## Mg5ZnO6 (C2/m)
PBEsol results
lattice parameter along the a axis: 15.50 Å
length of lattice vector b: 2.987 Å
unit-cell edge length c: 5.168 Å
ρ: 4.165 g cm⁻³
mean NN distance: 2.101 Å
conventional-cell β: 109.5 deg

## corundum-type Ga2O3, biaxial ε_∥ = -2%, (0001) plane
PBEsol results
remark: without LO-TO splitting
ω_max(Γ): 697 cm⁻¹
experimental value: Ga2O3 (corundum, R-3c): highest zone-centre phonon 686.7 cm⁻¹ (film, Raman scattering)

## YTiFe4 (F-43m)
LDA results
remark: doubtful: it includes the strain energy of another functional's geometry
E_f: -0.18 eV atom⁻¹

## h-BN (P6_3/mmc)
optB88-vdW results
remark: doubtful
directionally averaged hole effective mass (harmonic mean): 0.984 m₀

## HfNbC2 (P-6m2)
PBE results
V/N: 12.4 A^3/atom

## Pt2PdNiGe4 (Pm)
PBEsol results
computed E_g: 0.00 eV

## Ca2AlSb (Amm2)
LAK results
V/N: 29.2 A^3/atom

## Na2NBr (P-6m2)
PET-MAD-S 1.6 (machine-learned potential) results
remark: without LO-TO splitting
ω_max(Γ): 1455 cm⁻¹

## rock-salt AgBr (Fm-3m)
r2SCAN results
V/N: 24.3 A^3/atom
experimental value: volume 24.04 Å³/atom (diffraction)

## ordered Ge1.5Si1.5N4 (P-6), biaxial ε_∥ = +1.5%, (0001) plane
PBE results
electron band mass: 0.35 m₀

## Cd2Zn2S3Se (P3m1), same cell size and shape as Mg2Zn2S3Se
PBE results
remark: without LO-TO splitting
ω_max(Γ): 337 cm⁻¹

## LiC (Immm), -2.25% (100) biaxial strain, out-of-plane dimension fixed
GLLB-SC results
computed minimum direct energy gap: 5.935 eV

## marcasite-type RuSb2
PBEsol results
V/N: 21.0 A^3/atom
experimental value: volume 21.05 Å³/atom (diffraction)

## antiperovskite Sc3InN, biaxial ε_∥ = -3%, (001) plane
PBE results
V/N: 17.1 A^3/atom
experimental value: unstrained Sc3InN (Pm-3m): volume 17.60 Å³/atom (diffraction)

## LaOBiS2, sheet
RPBE results
E_vac − E_VBM: 5.14 eV

## Ge-IV, biaxial ε_∥ = -1%, (111) plane
GFN1-xTB (tight binding) results
computed E_g: 0.00 eV

## Ga4PAsSb2 (Cm), biaxial ε_∥ = -1.6%, (001) plane
SevenNet-0 (machine-learned potential) results
total energy per atom referenced to zero strain: 2.862 meV/atom
average in-plane stress (tensile positive): -1.137 GPa

## Mo4IrPt2Ag (Pmm2), biaxial ε_∥ = +1.5%, (001) plane
MACE-MPA-0 (machine-learned potential) results
V/N: 15.7 A^3/atom

## ordered Cs0.75Rb0.25Cl (Cmmm), uniaxially strained by -1% along [010]
PBE results
total energy per atom referenced to zero strain: 0.615 meV/atom
uniaxial stress (tension positive): -0.334 GPa

## Hf4ZrC5 (R-3m), -0.75% biaxial strain in the (0001) plane
PBEsol results
lattice parameter along the a axis: 3.241 Å
unit-cell edge length c: 40.17 Å
ρ: 11.79 g cm⁻³
mean NN distance: 2.298 Å
minimum first-shell distance around Hf: 2.294 Å
distance from Hf to its farthest first-shell neighbor: 2.298 Å

## BaTi2O5 (C2)
PBEsol results
E_f: -3.21 eV atom⁻¹

## Ca2AuSbS4 (Pmmm), 1.5 GPa
r2SCAN results
density of states N(E) averaged over approximately E_F ± 0.2 eV: 0.085 states/eV per atom

## Pt5NiGe3Si (Amm2)
MACE-MPA-0 (machine-learned potential) results
G_H: 53.67 GPa
Young's modulus E in the Hill approximation: 145.6 GPa
polycrystalline Poisson's ratio ν (Hill average): 0.356
longitudinal wave velocity of the polycrystalline aggregate: 4.210 km/s
polycrystalline transverse sound velocity: 1.989 km/s
Debye temperature from elastic wave velocities: 266.3 K

## TlInBi2 (P4/mmm)
PET-OMAD-S (machine-learned potential) results
G_H: 10.18 GPa
Young's modulus E in the Hill approximation: 28.37 GPa
c11: 55.94 GPa
c12: 44.52 GPa
c13: 38.61 GPa
c33: 47.18 GPa

## ordered Ga1.5In0.5O3 (Cm)
PBEsol results
remark: doubtful
⟨d⟩ from the In site to its 4 NNs: 2.056 Å

## KMgAs (P4/nmm)
r2SCAN results
electron band mass: 0.18 m₀

## ordered Al0.5In0.5P (P3m1)
MACE-MPA-0 (machine-learned potential) results
V/N: 21.9 A^3/atom

## MgCdZnO3 (Cm), +1% biaxial strain in the (001) plane
r2SCAN results
lattice parameter along the a axis: 12.47 Å
length of lattice vector b: 3.374 Å
unit-cell edge length c: 7.909 Å
ρ: 5.175 g cm⁻³
mean NN distance: 2.006 Å
minimum first-shell distance around Mg: 1.950 Å

## FeSi (Fm-3m)
PBE results
remark: not the ground state
net magnetic moment μ: 0.67 μB/atom
experimental value: FeSi (phase not stated): saturation moment per atom 0.1 μB (5 K, disordered alloy, per Fe atom, magnetisation measurements)

## ScSbSTe2 (R3m)
PBE+D3(BJ) results
lowest optical phonon frequency at Γ (imaginary shown as negative): 60.52 cm⁻¹

## RbCuTiN2 (P-4m2)
GW (G₀W₀@LDA) results
computed minimum direct energy gap: 1.922 eV

## Ni2PtPd (Pmmm)
PBEsol results
net magnetic moment μ: 0.54 μB/atom